SnCs2Br2I4 (Imm2), (110) surface plane, t_film = 20.6 Å / GGA-PBE / calculated smallest direct gap: 0.658 eV; vs lab value: SnCs2Br2I4 (alloy, Fm-3m): band gap 1.4 eV (film, from diffuse reflectance spectra)
Ga6PAs5 (P3m1), neutral point defect P_{As} (site 1 of 5), 36-atom cell, chemical potentials of the pure elements / PBEsol+D3(BJ) / defect formation energy: -0.15 eV
cubic CdF2, (111) surface plane, t_film = 15.6 Å / revTPSS / electron affinity: 4.87 eV; vs lab value: CdF2 (fluorite, Fm-3m): electron affinity 4 eV (single crystal, photoemission yield)
cubic GaN, neutral point defect V_{N}, supercell of 32 atoms, under gallium-rich conditions / AM05 (remark: doubtful: it includes the strain energy of another functional's geometry) / defect formation energy: 2.77 eV
ZnCoO3 (R-3), point defect Ga_{Zn}, 1 of 8 replaced / GGA-PBEsol / lattice constant a: 4.889 Å / lattice constant c: 13.46 Å / mean distance from the doped site to its 3 nearest neighbours: 1.927 Å / change in volume per atom: -0.360 %
GeSiN2O (P2_1), (100) surface plane, t_film = 9.6 Å / GGA-PBE (remark: doubtful: it includes the strain energy of another functional's geometry) / surface energy: 1.62 J/m2
BiSb (R3m), (11-20) surface plane, t_film = 11.1 Å / GGA-PBEsol / surface energy: 0.45 J/m2
La2Si2O7 (P21/m), N substituting for O (site 4 of 5), 1 in 28 / r²SCAN / net spin moment of the cell: 1 μB / largest spin moment on one atom: 0.533 μB
α-PbO2-type SnO2 (Pbcn), (001) surface, 10.6 Å film / GGA-PBE / electron affinity: 6.80 eV; vs lab value: SnO2 (P42/mnm): electron affinity 4.8 eV
BiSrO2I (Cmcm), (100) surface plane, t_film = 11.7 Å / r²SCAN / surface energy: 0.87 J/m2
L11 CuNi, (11-20) surface plane, t_film = 4.9 Å / optB88-vdW / work function: 4.42 eV
InTi (P4/mmm), (110) surface plane, t_film = 4.2 Å / GGA-PBE / density of states within about 0.2 eV of the Fermi level: 2.175 states/eV per atom